Compound, Symmetry, Case, Method, Remark, Result, lab value
TaMo₂W₃, No. 123, -, SCAN, -, V/N 15.8 Å^3/atom, -
Mg₂CdZnO₄, No. 160, -, DFT-PBEsol, -, formation energy per atom -1.97 eV/atom, -
ScIn3GaN5, R3m, -, evGW0@r²SCAN, -, computed minimum direct band gap 1.075 eV, -
Cs2ThCl4Br2, C2/m, -, DFT-r2SCAN, doubtful, reciprocal of the direction-averaged inverse hole effective mass 2.843 m_e, -
Sr₂ScWS₃O₃, No. 8, -, DFT-PBEsol, -, formation energy per atom -2.19 eV/atom, -
LiSnAs, No. 186, -, PET-OMAD-S (machine-learned potential), doubtful: it relaxed to a cell whose proportions differ from the given one's by over 8%, formation energy per atom -0.23 eV/atom, -
Cs₂BaCaZnSe₄, No. 8, -, DD-r²SCANH, -, computed energy gap 3.41 eV, -
Sr₂Zn₂Sb₂O, No. 194, -, r²SCAN+D3(BJ)-ATM, -, V/N 23.8 Å^3/atom, -
CrB-type calcium monosilicide, No. 63, -, DFT-r2SCAN, -, V/N 23.7 Å^3/atom, volume = 24.22 Å³/atom (diffraction)
Al7NAs6, R3, -, AK13, -, reciprocal of the direction-averaged inverse hole effective mass 0.685 m_e, -
Mo₆RuCo, No. 200, -, r²SCAN+rVV10, -, N(E) within ~0.2 eV of EF 1.009 states/eV per atom; spin polarization near the Fermi level -0.31 %; highest spin magnetic moment among all atomic sites 1.790 μB, -
Cs₂TiF₄Cl₂, No. 12, at 1 GPa, DFT (LDA), -, V/N 19.9 Å^3/atom, -
NbPt3, Fmmm, -, DFT-r2SCAN, -, V/N 15.6 Å^3/atom, NbPt3 (P21/m): volume = 15.35 Å³/atom (diffraction)
WNi₃, No. 194, -, DFT-r2SCAN, -, V/N 11.6 Å^3/atom, -
KGaS₃, No. 36, -, DFT (LDA), -, V/N 22.6 Å^3/atom, -
Mg2NbIn, P4/mmm, -, DFT (LDA), -, formation energy per atom 0.00 eV/atom, -